Computed values

Formula & Symmetry & Case & Functional & Remark & Result & lab value \\
\hline
wurtzite BeTe & P63mc & +0.75% biaxial strain in the (0001) plane & RPBE & - & calculated band-gap energy 2.36 eV & unstrained BeTe (F-43m): band gap 2.8 eV \\
MnS & R-3m, No. 166 & +1.6% uniaxial strain along [0001] & PBE & - & volume 17.0 A^3/atom & unstrained MnS (F-43m): volume 21.95 Å³/atom (diffraction) \\
Pd5TlSe & P4/mmm & on the lattice of Pd5CaSe & PBE & - & DOS within ~0.2 eV of E$_{F}$ 0.469 states/eV per atom & - \\
AgInAsCl & P3m1 & +2% biaxial strain in the (0001) plane, other dimensions held & PBEsol & - & strain energy E$_{s}$ 6.857 meV atom⁻¹; mean in-plane normal stress in the tension-positive convention 1.917 GPa & - \\
ZrV & Cmmm, No. 65 & - & MACE-MPA-0 (machine-learned potential) & not the ground state & volume 18.3 A^3/atom & - \\
Ni$_{2}$GeSi & Pmc2$_{1}$, No. 26 & -0.5% uniaxial strain along [010] & PBEsol & - & DOS within ~0.2 eV of E$_{F}$ 0.272 states/eV per atom; strain energy E$_{s}$ 0.131 meV atom⁻¹; tension-positive uniaxial stress -0.602 GPa & - \\
AgCuPdSn & Pm, No. 6 & +2.4% biaxial strain in the (100) plane, other dimensions held & r²SCAN & - & DOS within ~0.2 eV of E$_{F}$ 0.361 states/eV per atom; strain energy E$_{s}$ 14.05 meV atom⁻¹; mean in-plane normal stress in the tension-positive convention 5.510 GPa & - \\
FeMnPtNi & Pmmm & - & PBEsol & - & DOS within ~0.4 eV of E$_{F}$ 0.914 states/eV per atom; largest on-site spin moment 3.096 μ_B & - \\
Li$_{2}$S & P6$_{3}$/mmc, No. 194 & - & PBEsol+U & - & VRH shear modulus G 20.78 GPa; VRH Young's modulus 53.66 GPa; VRH Poisson's ratio 0.291; longitudinal acoustic velocity (polycrystalline average) 6.158 km s⁻¹; S-wave velocity of the polycrystalline material 3.344 km s⁻¹ & - \\
CuScSn$_{2}$O$_{6}$ & Pmm2, No. 25 & - & PBEsol & - & formation energy -1.79 eV/atom & - \\
AgCuAl$_{2}$ & P4mm, No. 99 & - & r²SCAN & - & calculated band-gap energy 0.00 eV & - \\
LaIn$_{3}$ & Pm-3m, No. 221 & - & LDA & doubtful & Fermi-surface average of v$_{F}$ 6.015 10⁵ m/s & - \\
rock salt AlSb & Fm-3m, No. 225 & - & PBE & - & volume 24.1 A^3/atom & AlSb (F-43m): volume 28.86 Å³/atom (diffraction) \\
Mg$_{3}$Zn$_{2}$O$_{5}$ & R-3m, No. 166 & - & HSE06 & - & calculated band-gap energy 4.43 eV & - \\
Mg$_{2}$ZrTiO$_{6}$ & P4/mmm, No. 123 & - & PBE0 & - & calculated band-gap energy 3.21 eV & - \\
bcc Fe & Im-3m, No. 229 & - & PBEsol & - & bulk modulus B 224 GPa & bulk modulus 160 GPa (approximate) \\
HgInGaTe$_{4}$ & Aem2, No. 39 & - & PET-OMat-S (machine-learned potential) & - & volume 35.4 A^3/atom & - \\
Zn$_{2}$PH & P-6m2, No. 187 & at 4 GPa & r²SCAN & - & volumetric change -4.806 % & - \\
HfV$_{3}$Si$_{4}$ & Pmm2, No. 25 & +1% biaxial strain in the (100) plane & PBE & - & DOS within ~0.2 eV of E$_{F}$ 0.648 states/eV per atom; strain energy E$_{s}$ 0.539 meV atom⁻¹; mean in-plane normal stress in the tension-positive convention 0.106 GPa & - \\
PdAgAl$_{4}$ & P4/mmm, No. 123 & - & PET-OMat-S (machine-learned potential) & - & elastic modulus C$_{44}$ 50.35 GPa & - \\
W$_{3}$MoO$_{12}$ & P4, No. 75 & -1.5% biaxial strain in the (001) plane & PET-OMAD-S (machine-learned potential) & - & volume 13.3 A^3/atom & - \\
Al$_{2}$PAs & R3m, No. 160 & -1% biaxial strain in the (0001) plane & r²SCAN & - & volume 21.4 A^3/atom & - \\
LuSc$_{3}$Ga$_{2}$Al$_{2}$O$_{12}$ & R3, No. 146 & - & SevenNet-0 (machine-learned potential) & - & volume 10.7 A^3/atom & - \\
In2AlN3 & I-4m2 & - & r²SCAN & - & Debye temperature Θ$_{D}$ from the average sound velocity 483.7 K & - \\
SbGaSe2Te & C2/m & +1% biaxial strain in the (100) plane & r²SCAN+D3(BJ) & - & maximum first-shell bond length around selenium 2.807 Å; ε$_{⊥}$ (normal to the (100) plane) -1.096 % & - \\
PbGe7 & P3m1 & - & GFN1-xTB (tight binding) & - & VRH shear modulus G 23.20 GPa; VRH Young's modulus 61.82 GPa; elastic modulus C$_{11}$ 90.52 GPa; elastic modulus C$_{12}$ 47.15 GPa; elastic modulus C$_{13}$ 42.56 GPa; elastic modulus C$_{33}$ 109.3 GPa & - \\
CoNiI4 & C2/m & +3% biaxial strain in the (100) plane, other dimensions held & rev-vdW-DF2 & - & nearest-neighbor distance averaged over all atoms 2.693 Å; shortest center-to-vertex distance in the Co coordination polyhedron 2.661 Å; maximum first-shell bond length around cobalt 2.716 Å & - \\
8H-SiC & - & +2% biaxial strain in the (0001) plane, other dimensions held & GFN1-xTB (tight binding) & - & calculated band-gap energy 2.14 eV & unstrained SiC (8H, P63mc): band gap 2.86 eV (indirect, exciton gap) \\
alpha-Sn & Fd-3m, No. 227 & +1.6% uniaxial strain along [001] & SCAN & - & DOS within ~0.2 eV of E$_{F}$ 0.103 states/eV per atom & - \\
InAlPAs & Pmm2, No. 25 & - & MS2 & - & average electron effective mass 0.30 mₑ & - \\
wurtzite AlAs & - & - & PBEsol & - & volume 23.0 A^3/atom & AlAs (F-43m): volume 22.67 Å³/atom (diffraction) \\
TiGeO$_{4}$ & R-3m, No. 166 & - & PBEsol & - & volume 22.6 A^3/atom & - \\